Na₂ZrSe₃ (010) [C2/m], thickness t = 12.0 Å; r²SCAN; electron affinity χ 4.62 eV
Mg₄La₂PtCu [Amm2], Co_{Cu} center, 1/4 substitution; r²SCAN; substitution energy E_sub 0.51 eV
B20 PtAl [P2₁3], Au_{Pt} center, 1/32 substitution; vdW-DF-cx; electronic density of states near the Fermi level (within about 0.4 eV) 0.164 states/eV per atom
TiTaCN [R3m], (11-20) surface, 6.1 Å film; r²SCAN; mean nearest-neighbor separation 2.052 Å; film thickness (nucleus to nucleus) 4.689 Å; shortest nearest-neighbor distance 1.994 Å
CeGa₂ [P6/mmm]; r²SCAN; magnetic moment 0.36 Bohr magnetons per atom [experiment: saturation moment per atom = 0.4667 μB]
YIr₂O₆ (112̄0) [P3̄1m], thickness t = 5.2 Å; HSE12s (remark: not the ground state); maximum local spin moment 0.678 μB
Mg₃HgSe₄ [P4̄3m]; r²SCAN; cell length a 6.003 Å
Zr₃Se (110) [I4̄], thickness t = 7.8 Å; rMS-RPBEl (remark: doubtful: it includes the strain energy of another functional's geometry); surface energy γ 1.41 J/m^2
La₂AgSi [P2₁/m]; GGA-PBEsol; E_form -0.45 eV/atom
Li₂In₂STe₃ [C2], neutral Vac_{Te} center (site 2 of 2), 32-atom supercell; r²SCAN+D3(BJ); theoretical maximum bandgap in the neighbourhood of the Fermi energy 1.536 eV; theoretical HOMO-LUMO energy gap ΔEHL 1.536 eV
Ni₂SbTe₃ [P3̄m1], Ga_{Ni} center (next to 6 Te), 1/12 substitution; LDA; electronic density of states near the Fermi level (within about 0.4 eV) 0.532 states/eV per atom
KGeH₃ [Pm], Sn_{Ge} center, 1/6 substitution; r²SCAN+D3(BJ); theoretical maximum bandgap in the neighbourhood of the Fermi energy 3.087 eV; theoretical HOMO-LUMO energy gap ΔEHL 3.087 eV